* CdTl₂GeS₄ (space group I-42m): PET-MAD-S 1.6 (machine-learned potential) (remark: without LO-TO splitting) highest optical phonon frequency at Γ 370 1/cm
* VTiZr₂C₄ (space group R3m): PET-MAD-S 1.6 (machine-learned potential) (remark: without LO-TO splitting) highest optical phonon frequency at Γ 720 1/cm
* Zn₂AgAu₂Sr (space group P-3m1): SevenNet-l3i5 (machine-learned potential) (remark: without LO-TO splitting) highest optical phonon frequency at Γ 135 1/cm
* MgY2Sc (space group P4/mmm): optPBE-vdW (remark: without LO-TO splitting) highest optical phonon frequency at Γ 208 1/cm
* NiBa₂Ge (space group R3m): PBEsol (remark: without LO-TO splitting) highest optical phonon frequency at Γ 193 1/cm
* In₅N₂P₂Sb (space group I-4m2): PBEsol (remark: without LO-TO splitting) highest optical phonon frequency at Γ 433 1/cm
* Ga₃InN₂Sb₂ (space group R3m): PET-MAD-S 1.6 (machine-learned potential) (remark: without LO-TO splitting) highest optical phonon frequency at Γ 607 1/cm
* SnSc₂O₂ (space group I4/mmm): rVV10 (remark: without LO-TO splitting) highest optical phonon frequency at Γ 597 1/cm
* Hg₄CdSTe₄ (space group Imm2): Stillinger-Weber (force field) (remark: without LO-TO splitting) highest optical phonon frequency at Γ 341 1/cm
* CaNb2O6 (space group C2/m): MACE-MPA-0 (machine-learned potential) (remark: without LO-TO splitting) highest optical phonon frequency at Γ 814 1/cm [experiment: CaNb2O6 (Pbcn): highest zone-centre phonon = 904 cm⁻¹ (powder, FT-Raman at room temperature)]
* GaNi₂Ca (space group P6₃/mmc): MACE-MPA-0 (machine-learned potential) (remark: without LO-TO splitting) highest optical phonon frequency at Γ 231 1/cm
* HgZn4Te5 (space group R3m): Stillinger-Weber (force field) (remark: without LO-TO splitting) highest optical phonon frequency at Γ 275 1/cm